Compound & Space group & System & Method & Calculated energy band gap [eV] & experiment \\
\hline
IrSi$_{3}$P$_{3}$ & R3m, No. 160 & - & HSE06 & 1.36 & IrSi3P3 (Cm): smallest direct gap 1.8 eV (powder, diffuse reflectance) \\
InI2 & I41 & - & PBE & 1.75 & - \\
Cs2RbSbBr6 & Fm-3m & - & HSEsol & 3.51 & - \\
Sr2AuNbO6 & P21/c & - & r2SCAN & 0.00 & - \\
LuCuTe$_{2}$ & P2/m, No. 10 & - & r2SCAN+rVV10 & 0.38 & - \\
Hf$_{3}$N$_{3}$SeCl & R3m, No. 160 & - & HSE06 & 1.68 & - \\
AuCN & P6mm & - & r2SCAN & 1.51 & - \\
LiHfOsSb & F-43m & - & r2SCAN & 0.75 & - \\
Ba$_{2}$LaBiO$_{6}$ & Fm$\bar{3}$m, No. 225 & - & HSE06 & 3.98 & Ba2LaBiO6 (C2/m): band gap 1.6 eV (optical absorption) \\
bcc zirconium & - & spin polarisation off & r2SCAN & 0.00 & Zr (β (bcc), Im-3m): band gap 0 eV (metallic, no gap) \\
CaPtSb & Pnma, No. 62 & - & r2SCAN+rVV10 & 0.00 & - \\
CuRhS$_{4}$ & P2$_{1}$/c, No. 14 & - & HSE06 & 0.00 & - \\